As2Se3 (arsenic selenide) (R3c) by r2SCAN+D4 => volume 29.1 Å^3/atom; vs lab value: As2Se3 (P21/c): volume 25.93 Å³/atom (diffraction)
Ba5Sb4Te3 (I4/mmm) by r2SCAN+rVV10 => volume 38.9 Å^3/atom
Al4Ca7Ge6 (Cmmm) by DFT-r2SCAN => volume 24.2 Å^3/atom
GaZnMgS3Cl (Pc) by DFT-HSE06 => volume 22.1 Å^3/atom
ZrTe2O6 (P2_1) by DFT-r2SCAN => volume 16.4 Å^3/atom
MoBSb (C2/m) by DFT-r2SCAN => volume 17.3 Å^3/atom
Al4NiRb2Si2 (I4/mmm) by r2SCAN+rVV10 => volume 22.0 Å^3/atom
Al47Mo9Ti8 (Pmmm) by DFT-r2SCAN => volume 15.2 Å^3/atom
NbZrSi3Se (Cmcm) by DFT-r2SCAN => volume 17.1 Å^3/atom
Al2CuAgTe4 (I-4) by r2SCAN+rVV10 => volume 28.6 Å^3/atom
CrMnAg2Se4 (R3m) by r2SCAN+rVV10 => volume 21.1 Å^3/atom
TlNa3Cl4 (Pm-3m) by r2SCAN+rVV10 => volume 25.6 Å^3/atom
CaAlBO4 (Pnma) by PBE0 => volume 10.1 Å^3/atom; vs lab value: CaAlBO4 (Ccc2): volume 12.89 Å³/atom (diffraction)
Zn7Mg24GeO32 (Pm-3m) by DFT-r2SCAN => volume 9.6 Å^3/atom
double perovskite strontium yttrium tantalate by DFT-r2SCAN => volume 14.1 Å^3/atom; vs lab value: volume 14.04 Å³/atom (293 K, diffraction)
Al5Ni4 (I4/mmm) by DFT-r2SCAN => volume 12.2 Å^3/atom